Computed values

At the r2SCAN+D3(BJ) level, a Bi<sub>S</sub> center (site 2 of 3) in monoclinic PdNb<sub>2</sub>S<sub>6</sub> in C2/m (sublattice concentration 1/18) shows a D(E) averaged from about 0.4 eV below to about 0.4 eV above E<sub>F</sub> of 0.253 states/eV per atom.
According to HISS, Fe3Pt in I4/mmm (remark: doubtful: the run may have ended in a false, metastable or unconverged electronic or spin state) has a D(E) averaged from about 0.2 eV below to about 0.2 eV above E<sub>F</sub> of 0.233 states/eV per atom, a spin polarisation in the vicinity of the Fermi level of -24.76 % and a maximum local spin moment of 3.332 μ_B. When Fe3Pt (Pm-3m) is measured, the ordered moment is 2.7 μB (for Fe).
At the r2SCAN meta-GGA level, the tetragonal LiYF<sub>4</sub> (001) surface (d<sub>slab</sub> = 10.7 Å) shows an ionization potential of 9.20 eV.
According to r2SCAN+D3(BJ), a neutral P<sub>S</sub> center in rhombohedral CaPS<sub>3</sub> in R-3 (40 atoms per supercell) has a total spin moment m<sub>s</sub> of the cell of 1 μ_B and a maximum local spin moment of 0.360 μ_B.